rev-vdW-DF2 predicts that orthorhombic ordered Mo0.75W0.25Te2 (No. 44) (biaxial ε∥ = +1.5%, (010) plane) has a mean atomic volume of 25.9 Å³ per atom. DFT (LDA) gives monoclinic IrPt5 (No. 12) (under an applied pressure of 12 GPa) a DOS within ~0.2 eV of EF of 1.515 states/eV per atom. rVV10 predicts that triclinic Pb4H6Cl10Si4 (No. 2) (-3.6% strain along the [100] axis, no transverse cell relaxation) (remark: doubtful) has an orientationally averaged effective hole mass (harmonic average) of 3.945 m₀. DFT-PBEsol gives L12 Pt3Ag (Pm-3m) a computed band gap of 0.00 eV. optPBE-vdW gives triclinic C12H4I4O2S4 (No. 2) a mean atomic volume of 17.7 Å³ per atom. As measured, it has a volume of 17.76 Å³/atom (300 K, diffraction). PET-OMat-S (machine-learned potential) gives HfZrSiGe (P21/m) a bulk modulus B0 of 130 GPa. DFT-r2SCAN gives Sr6N2BiP (Fm-3m) a computed minimum direct band gap of 0.701 eV. evGW0@PBEsol gives MgZn4S2Se3 (R3m) a computed minimum direct band gap of 2.870 eV. DFT-HSE06 gives Al3B3N3SbP2 (P31m) (+1.5% biaxial strain in the (0001) plane) a lattice constant a of 5.667 Å, a unit-cell parameter c of 5.423 Å, a ρ_calc of 3.733 g/cm3, a mean nearest-neighbour distance of 1.805 Å, a minimum first-shell distance around B of 1.597 Å and a maximum distance from B to its first-shell neighbors of 1.597 Å. DFT-r2SCAN predicts that rhombohedral ordered AlAs0.75Sb0.25 (No. 160) (+1% strain applied along the [0001] axis) has an orientationally averaged effective hole mass (harmonic average) of 0.275 m₀, a strain energy of 0.973 meV/atom and an axial stress under uniaxial loading (tensile positive) of 1.281 GPa. optPBE-vdW gives tetragonal Fe2Ni9As (No. 123) a formation energy from the elements of -0.09 eV atom⁻¹. DFT-HSE06 predicts that orthorhombic Pb4O2TeSe (No. 38) has a computed minimum direct band gap of 1.752 eV and a median energy of optical transitions of 3.519 eV. DFT-r2SCAN gives Mg6SnO8 (Fm-3m) a bulk modulus B0 of 142 GPa. PET-OMAD-S (machine-learned potential) gives Sn4Ge4SeSTe6 (Pm) (+2% biaxial strain in the (001) plane, other dimensions held) a strain energy of 6.331 meV/atom and a ⟨σ∥⟩ (tension positive) of 1.800 GPa. DFT-PBEsol gives Ag2V2TiSe6 (P-31m) a magnetization M of 0.34 μ_B/atom. DFT-PBEsol predicts that tetragonal ScIrPdB2 (No. 119) has a bulk modulus B0 of 234 GPa.